First-principles data

According to optB88-vdW, rock-salt vanadium monoxide (remark: in its own antiferromagnetic order) has a net magnetic moment of 0.00 μB per atom.
At the BLYP level, rock-salt cerium mononitride shows a net magnetic moment of 0.28 μB per atom.
At the MS2 level, C14 Laves phase NbFe2 (P63/mmc) shows a net magnetic moment of 0.89 μB per atom.
At the MS2 level, alpha-nickel monosulfide (remark: in its own antiferromagnetic order) shows a net magnetic moment of 0.00 μB per atom.
According to BEEF-vdW, distorted rutile molybdenum dioxide has a net magnetic moment of 0.00 μB per atom.
At the HSE06+D3 level, cubic Laves phase ZrV₂ shows a net magnetic moment of 0.14 μB per atom.
At the AM05 level, C15 HfZn2 (Fd-3m) shows a net magnetic moment of 0.16 μB per atom.
At the vdW-DF2 level, GdNi (Cmcm, no. 63) (remark: in its own antiferromagnetic order) shows a net magnetic moment of 0.00 μB per atom. Experiment gives GdNi (Cmcm) a saturation moment per atom of 3.6 μB (orthorhombic CrB type, earlier magnetization measurement).
At the vdW-DF-cx level, CeCu₂Si₂ (I4/mmm, no. 139) shows a net magnetic moment of 0.00 μB per atom.
According to PBE+U, cobalt(II) orthosilicate (Pnma, no. 62) (remark: in its own antiferromagnetic order) has a net magnetic moment of 0.00 μB per atom.
At the DFT (PBE) level, K₂EuSiSe₅ (P2₁/c, no. 14) (remark: in its own antiferromagnetic order) shows a net magnetic moment of 0.00 μB per atom.
According to BLYP, CaC2-type cerium dicarbide (remark: in its own antiferromagnetic order) has a net magnetic moment of 0.00 μB per atom.